First-principles data

Compound, Symmetry, Case, Method, Remark, Result, lab value
tetragonal CuRh2Pt, I4/mmm, with the lattice vectors of IrRh2Pt, r2SCAN meta-GGA, -, resistivity at 300 K 16 μΩ cm, -
cubic BaSrMnTeO6, F-43m, -, BEEF-vdW, not the ground state, volume 14 Å³/atom, -
tetragonal KMgAgTe2, I-4m2, -, HSE06 hybrid DFT, doubtful: it includes the strain energy of another functional's geometry, formation energy -0.9 eV/atom, -
orthorhombic Ru3Al5, Amm2, -, MACE-MPA-0 (machine-learned potential), -, bulk modulus 153 GPa, -
RbLaS2, P-3m1, -, DFT (PBEsol), -, volume 30 Å³/atom, "RbLaS2 (R-3m): volume 30.54 Å³/atom (293 K, diffraction)"
rhombohedral CdTiBr6, R-3, -, r2SCAN meta-GGA, -, volume 28 Å³/atom, -
cubic MgZr3C, Pm-3m, -, r2SCAN+SOC, -, density of states within about 0.2 eV of the Fermi level 0.479 states/eV per atom, -
monoclinic Cd4Al2PNO4, Cm, -, DFT (PBEsol), -, shear modulus (Hill average) 28.72 GPa; Young's modulus (Hill average) 79.10 GPa; highest zone-centre vibration of the computed cell 727.6 cm⁻¹; energy of mixing from Cd2AlNO2 and Cd2AlPO2 in the Cmc21 structure 31.05 meV/atom; Poisson's ratio (Hill average) 0.377; longitudinal speed of sound in a polycrystal 5.110 km/s, -
cubic VRhCo4, F-43m, -, PBEsol+SOC, doubtful, magnetic moment 0.9 μB/atom, -
BaRuIn3, Pm-3m, -, r2SCAN meta-GGA, -, formation energy -0.4 eV/atom, -
tetragonal Ba2AgO4, I4/mmm, -, r2SCAN+D4, -, volume 16 Å³/atom, -
tetragonal CsCdSb, P4/nmm, -, PET-MAD-S 1.6 (machine-learned potential), -, shear modulus (Hill average) 11.07 GPa; Young's modulus (Hill average) 27.89 GPa; elastic constant C11 40.61 GPa; elastic constant C12 9.36 GPa; elastic constant C13 11.47 GPa; elastic constant C33 29.50 GPa, -
orthorhombic Ta3Mn3Ir3AlTl2, Imm2, -, r2SCAN+rVV10, -, volume 15 Å³/atom, -
tetragonal Sc2PSe, P4/mmm, -, rev-vdW-DF2, -, density of states within about 0.2 eV of the Fermi level 0.385 states/eV per atom; mean Fermi velocity 6.352 10⁵ m/s, -
trigonal Al6NP4As, P3m1, -, DFT (PBEsol), -, lowest optical phonon at the zone centre (negative if imaginary) 54.32 cm⁻¹, -
rhombohedral ordered CdS0.25Se0.25Te0.5, R3m, "(0001) biaxial strain, ε = +0.5%", r2SCAN meta-GGA, -, "energy relative to the unstrained cell 0.377 meV/atom; mean in-plane stress, positive in tension 0.389 GPa", -
orthorhombic Ge2N2O, Cmc2_1, +3% uniaxial strain parallel to [010], r2SCAN meta-GGA, without LO-TO splitting, highest zone-center phonon 914 cm-1, -
trigonal RbAgSnCl6, P312, -, DFT (PBEsol), -, bulk modulus 14 GPa, -
Ge2LaNbO6, R3, -, r2SCAN+rVV10, -, formation energy -2.3 eV/atom, -
alpha-ThSi2-type LaGe2, I4_1/amd, -, r2SCAN meta-GGA, -, volume 24 Å³/atom, -
rhombohedral ordered Ga1.5Al0.5NAs, R3m, -, PET-OMat-S (machine-learned potential), -, lowest optical phonon at the zone centre (negative if imaginary) 52.39 cm⁻¹, -
tetragonal Ca2La4Sn2CN, I4/mmm, -, DFT (PBEsol), -, transverse speed of sound in a polycrystal 2.842 km/s; elastic Debye temperature 317.5 K, -
tetragonal CsCl2, I4/mmm, -0.5% uniaxial strain parallel to [100], r2SCAN meta-GGA, -, lattice constant c 20.76 Å; density 2.866 g/cm³; mean distance to the nearest neighbour 2.793 Å; shortest distance from Cl to its first shell of neighbours 2.172 Å; longest distance from Cl to its first shell of neighbours 2.751 Å; mean transverse strain 0.149 %, -
In4NAs3, Pmm2, -, GAM, -, calculated band gap 0.0 eV, -